Computed values

Ta$_2$S$_5$ (space group Pbam, no. 55) by DFT (PBE) -> atomic volume 27 Å³ per atom
CdI$_2$, two-dimensional (2D) nanosheet, -1% equibiaxial in-plane strain by HSE06@PBE -> calculated band gap 3.3 eV
CuAu-type NiPt by DFT (PBE) -> net spin moment 0.6 μB/atom [measured: Ni0.5Pt0.5 (alloy, Fm-3m): saturation moment per atom = 0.22 μB (average moment per atom)]
Sn4Ge9Si3 (space group P3m1), +1.5% uniaxial strain along [0001] by DFT (PBEsol) -> atomic volume 25 Å³ per atom
Ir2P (space group Fm-3m) by r2SCAN meta-GGA -> frequency of the lowest Γ-point optical mode (negative values denote imaginary frequencies) 187.8 cm⁻¹
tetragonal CaTiO$_3$ perovskite by r2SCAN meta-GGA -> calculated band gap 2.8 eV [measured: CaTiO3 (perovskite): band gap = 3.5 eV (approximate value)]
FeCo$_2$Ni (space group P4/mmm, no. 123) by EAM (force field) -> atomic volume 11 Å³ per atom
ordered Ge$_{0.5}$Si$_{0.5}$O$_2$ (space group F$\bar{4}$3m, no. 216), in the SnSiO$_4$ lattice by r2SCAN meta-GGA (remark: doubtful) -> hole eff. mass (directional harmonic avg.) 1.873 m₀
BaVF$_7$ (space group P2$_1$/m, no. 11) by PBE+U -> heat of formation -3.3 eV per atom
PtCu5Al6 (space group Pmmm) by rev-vdW-DF2 -> electronic DOS in a window of about ±0.4 eV centered on the Fermi energy 0.235 states/eV per atom
Ga$_3$B$_2$N$_5$ (space group I$\bar{4}$m2, no. 119), [001]–[110] shear strain: +1.5% by DFT-LDA -> average electron effective mass 0.39 m₀
TaCo$_3$ (space group P6$_3$/mmc, no. 194), pressurized to 5 GPa by RPBE (remark: doubtful: it includes the strain energy of another functional's geometry) -> ΔH relative to R$\bar{3}$m 11.81 meV atom⁻¹